TPSS gives Sr2AuSb [Amm2] a V/N of 32.3 A^3/atom.
DFT (PBEsol) gives 1T-CoTe$_{2}$ a bulk resistivity at room temperature of 22.8 uOhm cm.
AM05 gives HfP$_{2}$Si$_{2}$Ta [P4mm] an average DOS within approximately ±0.2 eV of the Fermi level of 0.205 states/eV per atom.
evGW0@r2SCAN predicts that BeZn2CdS4 [P-42m] has a theoretical min. direct gap of 3.655 eV.
CHGNet 0.3.0 (machine-learned potential) gives BMn$_{2}$ [I4/mcm] a V/N of 8.8 A^3/atom. In experiments on BMn2 (I4/mcm), the volume is 9.29 Å³/atom (diffraction).
DFT (PBEsol) predicts that AsSSn$_{2}$ [R$\bar{3}$m] has an average DOS within approximately ±0.2 eV of the Fermi level of 0.525 states/eV per atom and a mean magnitude of the group velocity on the Fermi surface of 6.749 10⁵ m/s.
DFT-LDA predicts that AlF$_{6}$Ni [R$\bar{3}$] has an average DOS within approximately ±0.2 eV of the Fermi level of 0.659 states/eV per atom, a spin polarization near the Fermi level of 96.87 % and a max. atomic spin moment m$_{s}$ of 0.756 μB.
DFT (PBEsol) predicts that PbOsF6 [R-3] has a net magnetic moment μ of 0.25 μB/atom.
r2SCAN meta-GGA gives BeZn4SeTe4 [Imm2] a minimum optical phonon frequency ω$_{min}$ at the Γ point (imaginary modes negative) of 46.16 1/cm, a mean electronic dielectric constant ε$_{∞}$ of 7.393 and a directionally averaged long-wavelength refractive index of 2.719.
DFT (PBEsol) predicts that Al$_{3}$PSb$_{2}$ [I$\bar{4}$m2] (+1% biaxial strain in the (110) plane) has a strain energy of 1.423 meV atom⁻¹ and a mean in-plane stress (negative in compression) of 0.890 GPa.
HSE06 hybrid DFT predicts that Al$_{5}$AsInSb$_{5}$ [P3m1] (at 6 GPa) (remark: without LO-TO splitting) has a highest phonon wavenumber at q = 0 (without LO–TO splitting) of 398 1/cm.
rVV10 predicts that Ga$_{6}$SSe$_{5}$ [P3m1] (+1.6% uniaxial strain along [1-100]) has a V/N of 25.3 A^3/atom.
SevenNet-l3i5 (machine-learned potential) gives famatinite Cu$_{3}$S$_{4}$Sb [I$\bar{4}$2m] a formation energy from the elements of -0.24 eV atom⁻¹. Measurements on it find a formation enthalpy of -200 kJ/mol (298 K, EMF).
PET-OMAD-S (machine-learned potential) gives Ir4Tl4AlB [C2/m] a G$_{Hill}$ of 44.18 GPa, a Young's modulus (Voigt–Reuss–Hill average) of 119.7 GPa, a Poisson's ratio (Hill) of 0.355, a longitudinal wave speed c$_{L}$ in a polycrystal of 3.553 km s⁻¹, a polycrystalline transverse sound velocity of 1.685 km s⁻¹ and an elastic Debye temperature θ$_{D}$ of 218.1 K.
r2SCAN+SOC predicts that CdInRh$_{2}$ [P4/mmm] has an average DOS within approximately ±0.2 eV of the Fermi level of 0.346 states/eV per atom and a mean magnitude of the group velocity on the Fermi surface of 5.805 10⁵ m/s.
HSE06 hybrid DFT gives stannite CdCu$_{2}$SiTe$_{4}$ [I$\bar{4}$2m] (+1% biaxial strain in the (110) plane) a theoretical E$_{gap}$ of 1.23 eV.